Calculated properties

Calculations on Hf2MnFeRu4 in I4/mmm with HSE06 hybrid DFT yield an average volume per atom of 15.2 Å³/atom.

With DFT (PBEsol), we obtain for Sc2AlN3 in I4/mmm (at 3 GPa) (remark: doubtful: the gap is so narrow that the bands may be crossed or inverted) a calculated bandgap of 0.13 eV.

With DFT (PBEsol), we obtain for AlCuNi2 in P4/mmm a Debye temperature from elastic constants of 510.9 K.

With DD-r2SCANH, we obtain for Ga3P2As in I-4m2 a calculated smallest direct gap of 2.188 eV.

Calculations on AuI4K5 in C2/m with r2SCAN meta-GGA yield a lattice parameter along the a axis of 16.45 Å, a unit-cell edge length b of 4.963 Å, a unit-cell parameter c of 12.15 Å, a density of 3.462 g/cc, a mean NN distance of 3.472 Å and a β (conventional cell) of 119.5 °.

Calculations on Na2SrSiO4 in I-42m with HSE06+BSE yield an EB of the lowest-lying direct exciton of 0.763 eV, an E_opt (first bright exciton) of 5.357 eV and a BSE refractive index at 589 nm of 1.774.

Calculations on GaInN2 in P-4m2 (at 15 GPa) with GFN1-xTB (tight binding) yield an average volume per atom of 13.1 Å³/atom.

With r2SCAN+D3(BJ)-ATM, we obtain for potassium azide in R-3m (+4.5% shear strain between [1-100] and [11-20]) a calculated smallest direct gap of 4.898 eV.

With DFT (PBEsol), we obtain for Ge4Si2W3 in C222 an average volume per atom of 14.4 Å³/atom.

With SevenNet-l3i5 (machine-learned potential), we obtain for La2CuLiSi2 in Amm2 an average volume per atom of 21.9 Å³/atom.

Calculations on CoMo6W in C2/m with DFT (PBEsol) (remark: not the ground state) yield a bulk modulus of 271 GPa.

Calculations on GeO4Sn3 in R3 with DFT (PBEsol) yield a frequency of the highest optical mode at Γ in the computed cell of 475.7 1/cm and an E_mix (ref. SnO and GeO, both P213) of -4.186 meV per atom.

Calculations on S2Se2TaW in P3m1 with TASK yield an average DOS within approximately ±0.2 eV of the Fermi level of 0.391 states/eV per atom.

With r2SCAN meta-GGA, we obtain for K2NiF4-type barium orthostannate (+4.5% uniaxial strain along [100]) a calculated bandgap of 3.24 eV.

With PET-OMat-S (machine-learned potential), we obtain for CoMo2Pt in Pmm2 a Hill-averaged shear modulus GH of 100.2 GPa, a Hill-averaged Young's modulus of 263.2 GPa, a Poisson's ratio νH in the Hill approximation of 0.314, an aggregate compressional wave velocity VP of 5.328 km/s, a transverse elastic wave velocity in the polycrystal of 2.776 km/s and a Debye temperature from elastic constants of 381.6 K.

Calculations on Au4AgIn in C2/m with DFT (PBEsol) yield a bulk modulus of 143 GPa.

With r2SCAN meta-GGA, we obtain for Ag4AuSn in C2/m a calculated bandgap of 0.00 eV.

With r2SCAN meta-GGA, we obtain for Co2Mg6Ni3Rh in Immm (+2% biaxial strain in the (001) plane, other dimensions held) a mean NN distance of 2.618 Å, a shortest bond length from Mg to its first coordination sphere of 2.607 Å and a maximum first-shell bond length around magnesium of 2.674 Å.

Calculations on Ge3Si11 in R3m (+2.4% uniaxial strain along [1-100]) with r2SCAN meta-GGA yield a strain energy of 6.089 meV per atom and a uniaxial stress σ (positive in tension) of 3.928 GPa.

Calculations on lithium triniobate in Cm with DFT (PBEsol) yield a static dielectric constant of 30.5. Measurements on LiNb3O8 (P21/c) find a static permittivity of 34 (ceramic, at microwave frequency).

Calculations on tetragonal SiS2 in I-42d with DFT (PBEsol) yield an average volume per atom of 21.7 Å³/atom. Experimentally, SiS2 (I-42d) has a volume of 21.34 Å³/atom (diffraction).

With DFT (PBEsol), we obtain for BCHf in P6_3/mmc a product of resistivity and electron mean free path in the ab plane of 7.495 10⁻¹⁶ Ω m², a product of resistivity and electron mean free path along the c direction of 5.920 10⁻¹⁶ Ω m², a Poisson's ratio νH in the Hill approximation of 0.219, an aggregate compressional wave velocity VP of 6.572 km/s, a transverse elastic wave velocity in the polycrystal of 3.944 km/s and a Debye temperature from elastic constants of 619.8 K.

With rVV10, we obtain for C2HgN2Te2 in P21/c a calculated bandgap of 1.32 eV.

Calculations on TaW3 in Immm (+1% biaxial strain in the (001) plane) with mBEEF yield an average DOS within approximately ±0.2 eV of the Fermi level of 0.359 states/eV per atom, a mean carrier speed at the Fermi energy of 8.144 10⁵ m/s, a strain energy of 4.507 meV per atom and an average of the two in-plane principal stresses (tension taken as positive) of 4.814 GPa.

Calculations on As4Ga5Sb in Cm with MACE-MPA-0 (machine-learned potential) (remark: without LO-TO splitting) yield a highest Γ-point phonon frequency of 243 1/cm.

With revTPSS, we obtain for Al5Rh3 in Cmm2 an average DOS within approximately ±0.2 eV of the Fermi level of 0.411 states/eV per atom.

With DFT (PBEsol), we obtain for baddeleyite-type NOTa a bulk modulus of 291 GPa.

With MACE-MPA-0 (machine-learned potential), we obtain for ZnCo3Ge2 in P6/mmm a Hill-averaged shear modulus GH of 74.72 GPa, a Hill-averaged Young's modulus of 192.0 GPa, a single-crystal elastic constant C11 of 244.7 GPa, a single-crystal elastic constant C12 of 105.1 GPa, a single-crystal elastic constant C13 of 85.37 GPa and a single-crystal elastic constant C33 of 298.8 GPa.

With HSE06 hybrid DFT, we obtain for Se3SiTl2 in P-1 an average volume per atom of 31.4 Å³/atom.

With r2SCAN+D3(BJ), we obtain for As2Ga2InP in P3m1 (remark: doubtful: it includes the strain energy of another functional's geometry) a ΔEf of -0.39 eV/atom.

Calculations on Ge2Rh3Sc3Si in P-62m with DFT (PBEsol) yield an average DOS within approximately ±0.2 eV of the Fermi level of 0.384 states/eV per atom, a Hill-averaged shear modulus GH of 84.64 GPa, a Hill-averaged Young's modulus of 215.8 GPa, a single-crystal elastic constant C11 of 276.5 GPa, a single-crystal elastic constant C12 of 99.04 GPa and a single-crystal elastic constant C13 of 116.8 GPa.

Calculations on CaO6Sb2Sn in R3 (+2.25% shear strain between [1-100] and [0001]) with r2SCAN meta-GGA (remark: doubtful) yield a static dielectric constant of 7.8.